We ran PET-OMAD-S (machine-learned potential) on NaCl-type BaO and found that its mean atomic volume is 20.9 Å3/atom.

We ran DFT-PBE on D022 VAl3 (I4/mmm) (+4.5% uniaxial strain along [110]) (remark: doubtful) and found that its density of states N(E) averaged over approximately EF ± 0.2 eV is 0.222 states/eV per atom.

We ran PET-OMAD-S (machine-learned potential) on cubic NbO (Pm-3m) (external pressure of 6 GPa) and found that its Voigt–Reuss–Hill shear modulus is 125.2 GPa, its VRH Young's modulus is 324.5 GPa, its elastic constant C11 is 533.7 GPa, its elastic constant C12 is 130.6 GPa, its elastic constant C44 is 90.15 GPa and its ν (Hill average) is 0.296.

We ran PET-OMat-S (machine-learned potential) on H-phase Ti2AlN and found that its mean atomic volume is 13.3 Å3/atom.

When SrMg2Sb2 (P-3m1) is calculated with DFT-PBEsol, the lowest zone-centre optic mode frequency (negative when imaginary) is 74.53 1/cm, the average κL at 300 K is 6.347 W/mK, the lattice contribution to the thermal conductivity normal to the c axis at 300 K is 6.460 W/mK, the lattice thermal conductivity κL along c at 300 K is 6.119 W/mK and the direction-averaged lattice contribution to the thermal conductivity at 300 K with every element isotopically pure is 6.446 W/mK.

Experimentally, AlAs (F-43m) has a density of 3.76 g/cm³ (zincblende, calculated from lattice parameter) and a = 5.62 Å (zincblende, 298 K). We ran DFT-PBEsol on AlAs and found that its density ρ is 3.695 g cm⁻³, its mean NN distance is 2.459 angstrom, its a is 5.680 angstrom and its mean distance d_avg of the 4 nearest atoms from the As site is 2.459 angstrom.

When PtRh (P-3m1) is calculated with DFT-PBEsol, the density ρ is 17.22 g cm⁻³, the mean NN distance is 2.673 angstrom, the a is 2.707 angstrom, the cell parameter along the c axis is 9.059 angstrom and the mean distance d_avg of the 12 nearest atoms from the Pt site is 2.756 angstrom.

We ran DFT (LDA) on tetragonal LuBi2O4Br (P4/mmm) and found that its theoretical energy band gap is 1.21 eV.

We ran DFT (LDA) on AuInBi (P4/nmm) (on the lattice of AuInSb) and found that its density of states N(E) averaged over approximately EF ± 0.2 eV is 0.380 states/eV per atom.

When trigonal HfWTiC3 (P3m1) is calculated with DFT-PBEsol, the theoretical energy band gap is 0.00 eV.

When unstrained LiBaF3 (Pm-3m) is measured, the optical gap is 10.08 eV (single crystal, VUV absorption edge). When cubic perovskite LiBaF3 (+3% [001] uniaxial strain, lateral dimensions fixed) is calculated with HSE06@PBE, the theoretical minimum direct band gap is 8.671 eV.

When unstrained TiSi2 (Fddd) is measured, the plasma energy is 4.2 eV (optical). We ran DFT-PBEsol on C54 TiSi2 (Fddd) (+1% biaxial strain in the (001) plane) and found that its density of states N(E) averaged over approximately EF ± 0.2 eV is 0.363 states/eV per atom, its direction-averaged Drude plasma frequency is 5.068 eV, its product of resistivity and electron mean free path, averaged over directions is 12.56 10⁻¹⁶ Ω m², its strain energy Es is 2.932 meV atom⁻¹ and its average in-plane stress (σxx + σyy)/2 (tensile > 0) is 3.380 GPa.

We ran PET-MAD-S 1.6 (machine-learned potential) on LuScInN3 (I4mm) and found that its mean atomic volume is 12.4 Å3/atom.

We ran DFT (LDA) on Pt2Al3 (P-3m1) and found that its mean atomic volume is 15.5 Å3/atom.

Experimentally, CsCl (Pm-3m) has a volume of 34.84 Å³/atom (diffraction). We ran PET-OMAD-S (machine-learned potential) on B2 CsCl and found that its mean atomic volume is 33.5 Å3/atom.

When hexagonal TaB2 (biaxial ε∥ = -1%, (11-20) plane) is calculated with DFT-PBEsol, the εzz (z normal to the (11-20) plane) is 0.591 %.

We ran WC on hexagonal Ti2AlB (P6_3/mmc) and found that its theoretical energy band gap is 0.00 eV.

We ran DFT-PBEsol on trigonal ordered Cd0.5Hg0.5Se (P3m1) and found that its lowest zone-centre optic mode frequency (negative when imaginary) is 24.76 1/cm.

Experiment gives unstrained AuIn2 (Fm-3m) a volume of 22.91 Å³/atom (diffraction). When cubic AuIn2 (Fm-3m) (biaxial ε∥ = +2%, (111) plane) is calculated with DFT (r2SCAN), the mean atomic volume is 24.2 Å3/atom.

When Au2CuIn (P3m1) is calculated with PET-OMAD-S (machine-learned potential) (remark: without LO-TO splitting), the highest optical phonon frequency at Γ is 205 1/cm.

When L10 TiAl (biaxial ε∥ = +1.5%, (001) plane) is calculated with MEAM (force field), the mean atomic volume is 16.7 Å3/atom.

We ran DFT-PBEsol on tetragonal TiSi2C3 (I-4m2) (remark: doubtful) and found that its average high-frequency dielectric constant is 10.99 and its zero-frequency electronic refractive index (directional average) is 3.316.

We ran PBE+SOC on tetragonal B2AsBi (P-4m2) and found that its mean atomic volume is 17.3 Å3/atom.

We ran DFT (r2SCAN) on rhombohedral TaNbMoC2 (R3m) (lattice parameters set to TaVMoC2 values) and found that its density of states N(E) averaged over approximately EF ± 0.2 eV is 0.429 states/eV per atom, its direction-averaged Drude plasma frequency is 6.104 eV, its intraband plasma energy for polarisation parallel to the basal plane is 5.655 eV, its Drude ħω_p (c-axis component) is 6.916 eV, its product of resistivity and electron mean free path, averaged over directions is 8.572 10⁻¹⁶ Ω m² and its resistivity–mean free path product in the basal plane is 9.456 10⁻¹⁶ Ω m².